Calculated properties

DFT (PBE) run on CaRh₂O₄ (Fd3̄m, #227), +1.5% shear strain between [001] and [110] finished: calculated E_gap = 1.2 eV
HSE06@PBE run on ordered Hg₀.₅Zn₀.₅SnO₃ (R3, #146), +2.4% biaxial strain in the (0001) plane finished: calculated E_gap = 1.8 eV
LAK run on FeNiB₂ (Pmc2₁, #26) finished: calculated E_gap = 0.0 eV
optB88-vdW run on TiNbAlC (P6̄m2, #187), +1% biaxial strain in the (0001) plane finished: calculated E_gap = 0.0 eV
DFT (PBEsol) run on ordered Sc₀.₅Ga₀.₅N (P4̄m2, #115) finished: calculated E_gap = 1.8 eV
PBE0@PBE run on KLaZr2O6 (I-42m), +4.5% biaxial strain in the (100) plane finished: calculated E_gap = 6.2 eV
HSEsol run on LaCuNCl (R3m, #160) finished: calculated E_gap = 3.2 eV
HSE06@PBE run on lanarkite-type Pb₂MoO₅, +2% uniaxial strain along [010], other dimensions held finished: calculated E_gap = 4.1 eV; vs measured: unstrained Pb2MoO5 (C2/m): band gap 4.25 eV (single crystal, optical absorption edge)